Calculated properties

formula, space group, system, lab value, theory, remark, result
paraelectric lithium metaniobate, -, at 5 GPa, "LiNbO3 (R-3c) at ambient pressure: a = 5.138, c = 13.499 Å (diffraction); LiNbO3 (trigonal 3m, R3c) at ambient pressure: density = 4.64 g/cm³ (single crystal)", DFT-PBEsol, -, unit-cell edge length a 5.132 Å; cell length c 13.50 Å; crystallographic density D_x 4.785 g/cm3; mean nearest-neighbour (NN) spacing 1.933 Å; shortest bond length from O to its first coordination sphere 1.924 Å; d_max from O to its first coordination shell 1.968 Å
ordered GeSe₀.₅Te₀.₅, P4/mmm, at 1 GPa, -, DFT-r2SCAN, -, unit-cell edge length a 4.082 Å; cell length c 5.774 Å; crystallographic density D_x 6.071 g/cm3; mean nearest-neighbour (NN) spacing 2.887 Å; shortest bond length from Te to its first coordination sphere 2.887 Å; d_max from Te to its first coordination shell 2.887 Å
Ho₂Ni₁₄Sn₃, R-3m, -, -, DFT-PBE, -, unit-cell edge length a 8.577 Å; cell length c 12.66 Å
cubic perovskite lanthanum cobaltate, -, at 6 GPa, "LaCoO3 (Pm-3m) at ambient pressure: a = 3.82 Å (diffraction); LaCoO3 (R-3c) at ambient pressure: density = 7280 kg/m³ (298 K, theoretical density from lattice constants)", DFT-PBEsol, -, unit-cell edge length a 3.744 Å; crystallographic density D_x 7.778 g/cm3; mean nearest-neighbour (NN) spacing 2.027 Å; shortest bond length from Co to its first coordination sphere 1.872 Å; d_max from Co to its first coordination shell 1.872 Å; volumetric change -2.612 %
SnZnO₂, P4mm, at 4.5 GPa, -, r²SCAN+rVV10, -, unit-cell edge length a 3.776 Å; cell length c 4.113 Å; crystallographic density D_x 6.117 g/cm3; mean nearest-neighbour (NN) spacing 2.034 Å; shortest bond length from O to its first coordination sphere 1.986 Å; d_max from O to its first coordination shell 2.175 Å
CuAlSiO₄, I2₁2₁2₁, at 3 GPa, -, DFT-r2SCAN, -, unit-cell edge length a 6.704 Å; b-axis length 6.685 Å; cell length c 6.631 Å; crystallographic density D_x 4.081 g/cm3; mean nearest-neighbour (NN) spacing 1.702 Å; average Al-site bond length (4 nearest neighbors) 1.769 Å
YRu₃Si₂, P6/mmm, -1% biaxial strain in the (11-20) plane, -, DFT-PBEsol, -, unit-cell edge length a 5.462 Å; cell length c 3.577 Å; crystallographic density D_x 7.977 g/cm3; mean nearest-neighbour (NN) spacing 2.511 Å; shortest bond length from Y to its first coordination sphere 3.131 Å; d_max from Y to its first coordination shell 3.577 Å
ordered Ge₀.₂₅Si₀.₇₅, P3m1, at 0.5 GPa, -, DFT-PBEsol, -, unit-cell edge length a 3.864 Å; cell length c 6.382 Å; crystallographic density D_x 3.157 g/cm3; mean nearest-neighbour (NN) spacing 2.366 Å; shortest bond length from Si to its first coordination sphere 2.361 Å; d_max from Si to its first coordination shell 2.413 Å
Y₃InGa₃AlN₈, Pm, +3% uniaxial strain along [001], -, DFT-PBE, -, unit-cell edge length a 5.935 Å; b-axis length 3.458 Å; cell length c 11.41 Å; crystallographic density D_x 5.174 g/cm3; mean nearest-neighbour (NN) spacing 2.038 Å; shortest bond length from In to its first coordination sphere 2.137 Å
Pb2BiSbS6, C2/m, -, -, DFT-PBE, -, unit-cell edge length a 12.13 Å; b-axis length 7.176 Å; cell length c 7.298 Å; crystallographic density D_x 5.856 g/cm3; mean nearest-neighbour (NN) spacing 2.650 Å; β (conventional cell) 123.2 °
beta-silver monoiodide, -, -, "a = 4.599, c = 7.52 Å (β (wurtzite), 296 K, neutron diffraction), density = 5.683 g/cm³ (α, hexagonal, 293 K)", DFT-PBEsol, -, unit-cell edge length a 4.559 Å; cell length c 7.449 Å; crystallographic density D_x 5.815 g/cm3; mean nearest-neighbour (NN) spacing 2.792 Å; closest interatomic contact involving silver 2.792 Å
ordered Ga₀.₅Al₀.₅N, R3m, -, -, DFT-PBEsol, -, unit-cell edge length a 3.138 Å; cell length c 15.37 Å; crystallographic density D_x 4.741 g/cm3; mean nearest-neighbour (NN) spacing 1.905 Å
LaAgSeTe, R3m, -, -, PBE+D3(BJ), doubtful: the cell's symmetry or starting geometry may have kept it from a lower structure, unit-cell edge length a 4.585 Å; cell length c 18.13 Å; crystallographic density D_x 6.845 g/cm3; mean nearest-neighbour (NN) spacing 2.871 Å; shortest bond length from Ag to its first coordination sphere 2.821 Å; d_max from Ag to its first coordination shell 2.821 Å
Tm₂NiAu₄In₄, P4/mmm, -, -, DFT-PBE, -, unit-cell edge length a 4.759 Å; cell length c 10.66 Å
Ta₂Al₃C₄, P6₃/mmc, +2% uniaxial strain along [1-100], -, DFT-r2SCAN, -, unit-cell edge length a 3.327 Å; cell length c 21.39 Å; crystallographic density D_x 8.052 g/cm3; mean nearest-neighbour (NN) spacing 2.056 Å; shortest bond length from Ta to its first coordination sphere 2.208 Å; d_max from Ta to its first coordination shell 2.492 Å
Sc₂InN₃, I4/mmm, -, -, DFT (LDA), -, unit-cell edge length a 3.175 Å; cell length c 13.57 Å; crystallographic density D_x 5.988 g/cm3; mean nearest-neighbour (NN) spacing 2.199 Å
AgTlI2, I4/mcm, -0.5% biaxial strain in the (001) plane, "unstrained AgTlI2 (tetragonal, I4/mcm): a = 8.34, c = 7.66 Å (powder)", DFT-PBEsol, -, unit-cell edge length a 8.165 Å; cell length c 7.609 Å; crystallographic density D_x 7.412 g/cm3; mean nearest-neighbour (NN) spacing 3.007 Å; shortest bond length from I to its first coordination sphere 2.826 Å; d_max from I to its first coordination shell 2.826 Å
Li₂Pd₃TeO₈, R-3m, -, -, DFT-PBE, -, unit-cell edge length a 6.100 Å; cell length c 16.16 Å; crystallographic density D_x 5.630 g/cm3; mean nearest-neighbour (NN) spacing 1.986 Å
cadmium monosulfide, P6₃/mmc, -, "CdS (phase not stated): density = 4.82 g/cm³ (single crystal, hexagonal, class 6mm)", DFT-PBEsol, -, unit-cell edge length a 3.814 Å; cell length c 6.374 Å; crystallographic density D_x 5.974 g/cm3; mean nearest-neighbour (NN) spacing 2.718 Å; shortest bond length from S to its first coordination sphere 2.718 Å; d_max from S to its first coordination shell 2.718 Å
Ba₂TiSnO₆, P4/mmm, -, -, DFT-PBE, -, unit-cell edge length a 4.108 Å; cell length c 8.176 Å; crystallographic density D_x 6.464 g/cm3; mean nearest-neighbour (NN) spacing 2.186 Å
silicon(IV) sulfide, P2₁/c, +1% biaxial strain in the (100) plane, unstrained SiS2 (Ibam): density = 2020 kg/m³ (298 K), PBE+D3(BJ), -, unit-cell edge length a 6.141 Å; b-axis length 7.788 Å; cell length c 5.883 Å; crystallographic density D_x 2.245 g/cm3; mean nearest-neighbour (NN) spacing 2.140 Å; shortest bond length from S to its first coordination sphere 2.138 Å
ordered Ge₀.₅Si₂.₅N₄, R-3m, +0.75% biaxial strain in the (0001) plane, -, DFT-PBEsol, -, unit-cell edge length a 5.570 Å; cell length c 13.58 Å; crystallographic density D_x 4.439 g/cm3; mean nearest-neighbour (NN) spacing 1.826 Å; shortest bond length from Si to its first coordination sphere 1.789 Å; d_max from Si to its first coordination shell 1.918 Å
bismuth sesquioxide, P-3m1, -, "Bi2O3 (bismite, P21/c): density = 9200 kg/m³ (298 K)", DFT-PBE, -, unit-cell edge length a 3.887 Å; cell length c 6.040 Å; crystallographic density D_x 9.792 g/cm3; mean nearest-neighbour (NN) spacing 2.407 Å; shortest bond length from Bi to its first coordination sphere 2.337 Å; d_max from Bi to its first coordination shell 2.366 Å
ordered W₀.₅Mo₀.₅Te₂, C2/m, -0.75% uniaxial strain along [010], -, rev-vdW-DF2, -, unit-cell edge length a 28.86 Å; b-axis length 3.509 Å; cell length c 6.134 Å; crystallographic density D_x 8.647 g/cm3; mean nearest-neighbour (NN) spacing 2.731 Å; shortest bond length from W to its first coordination sphere 2.733 Å